Benchmark for EuFe4P12 (Im-3)

Lattice constant a: calculated: PBEsol 7.717 Å | lab: 7.806 Å (X-ray diffraction)
Curie temperature: calculated: r2SCAN+U 204 K | lab: 100 K (filled skutterudite)